DFT results

We ran r2SCAN on CaAg in Cmcm (+0.5% biaxial strain in the (001) plane) and found that its volume is 27.0 Å³ per atom. In the lab, unstrained CaAg (Cmcm) shows a volume of 27.22 Å³/atom (diffraction).